Simulation summary

At the HSE06 hybrid DFT level, Ti10CdIn (C2/m) shows a V/N of 17.7 Å³ per atom.

According to HISS, La2YScO6 (R3) has an isotropic aggregate V_S of 3.126 km/s and a Θ_D (elastic) of 422.5 K.

At the r2SCAN meta-GGA level, Sr2Au2MgO2Se2 (I4/mmm) shows an orientationally averaged effective hole mass (harmonic average) of 0.361 m_e.

According to r2SCAN+D3(BJ), SrCaI3Br (C2/m) has a heat of formation of -2.25 eV per atom.

According to PET-OMat-S (machine-learned potential), PdNi2Ge4 (R-3m) (+1.5% biaxial strain in the (0001) plane) has a V/N of 15.9 Å³ per atom.

At the r2SCAN-L level, AuInPd2 (P4mm) shows a V/N of 17.5 Å³ per atom.

At the DFT (PBEsol) level, ScRh2NiB (P4/mmm) (-1.5% biaxial strain in the (110) plane) shows a lowest optical phonon frequency at Γ (imaginary shown as negative) of 87.05 1/cm.

At the DFT-LDA level, Ta6GaSi (Pm-3) shows a heat of formation of -0.20 eV per atom.

According to DFT-LDA, BaNbO3 (Cmmm) (using the SrNbO3 cell parameters) has an electronic density of states near the Fermi level (within about 0.4 eV) of 0.231 states/eV per atom.

According to HSE06 hybrid DFT, GaBAs2 (P3m1) has a computed direct gap E_g,dir of 0.924 eV.

At the HSE06 hybrid DFT level, Li2SnGeBr6 (R3) shows a computed direct gap E_g,dir of 3.281 eV.

At the r2SCAN meta-GGA level, K2PbSTe (P2_1/m) shows a total (electronic + ionic) dielectric constant of 9.3.

According to r2SCAN meta-GGA, bixbyite Ga2O3 (at a pressure of 1.5 GPa) has a cell length a of 9.243 Å, a crystallographic density D_x of 6.308 g/cc, an average nearest-neighbor distance ⟨d_NN⟩ of 1.933 Å, a distance from oxygen to the closest atom in its first coordination shell of 1.928 Å, a distance from O to its farthest first-shell neighbor of 2.039 Å and a volumetric change of -0.690 %. When Ga2O3 (Ia-3) is measured, a = 9.255 Å (film, X-ray diffraction). When Ga2O3 (α, R-3c) at ambient pressure is measured, the density is 6.44 g/cm³ (X-ray density).

At the rVV10 level, Sr2TeI2 (P-3m1) shows a bulk modulus B_0 of 19 GPa.

At the r2SCAN meta-GGA level, InSb (+4.5% biaxial (111) strain at constant perpendicular cell length) shows an average nearest-neighbor distance ⟨d_NN⟩ of 2.884 Å, a distance from antimony to the closest atom in its first coordination shell of 2.884 Å and a distance from Sb to its farthest first-shell neighbor of 2.938 Å.

At the DFT (PBEsol) level, GaAlAs2 (Pmm2) shows a bulk modulus B_0 of 71 GPa.

According to r2SCAN meta-GGA, Mn2OSe (Fdd2) has a V/N of 17.5 Å³ per atom.

At the vdW-DF-cx level, Ag2CdI4 (I-42m) ((100) biaxial strain, ε = +1.2%) (remark: without LO-TO splitting) shows a highest-frequency Γ mode without LO–TO splitting of 151 1/cm.

According to MS0, BaAl2Si2O8 (P-3) has a heat of formation of -3.23 eV per atom. In the lab, BaAl2Si2O8 (phase not stated) shows a formation enthalpy of -4222.1 kJ/mol (298 K).

At the DFT (PBEsol) level, HfAg (Pmma) (remark: without LO-TO splitting) shows a highest-frequency Γ mode without LO–TO splitting of 161 1/cm.

At the MS-B86bl level, bcc Ta ((111) biaxial strain, ε = -0.5%) shows an electronic density of states near the Fermi level (within about 0.2 eV) of 1.321 states/eV per atom, an average electron speed at the Fermi level of 6.116 10⁵ m/s, a direction-averaged ω_p of 9.164 eV, an ω_p (basal plane) of 9.167 eV, an intraband plasma frequency ω_p (E ∥ c) of 9.159 eV and a directionally averaged resistivity–mean free path product of 4.125 10⁻¹⁶ Ω m². In the lab, unstrained Ta (Im-3m) shows a plasma energy of 6.2 eV and a plasma energy of 7.2 eV (295 K, Drude fit).

At the r2SCAN meta-GGA level, In3AlP4 (I-42m) shows a lowest optical phonon frequency at Γ (imaginary shown as negative) of 77.94 1/cm, a directionally averaged lattice thermal conductivity κ_L at 300 K of 34.83 W/(m K), a lattice contribution to the thermal conductivity normal to the c axis at 300 K of 35.82 W/(m K), a c-axis lattice thermal conductivity at 300 K of 32.86 W/(m K) and a Tr(κ_L)/3 at 300 K with zero isotopic mass variance of 35.03 W/(m K).

At the DFT (PBEsol) level, Ca4Cu3AuGa2 (Cm) (+2% biaxial strain in the (001) plane) shows a V/N of 21.2 Å³ per atom.

At the rVV10 level, Bi3SbS4Br4 (P1) shows a computed band gap of 1.11 eV.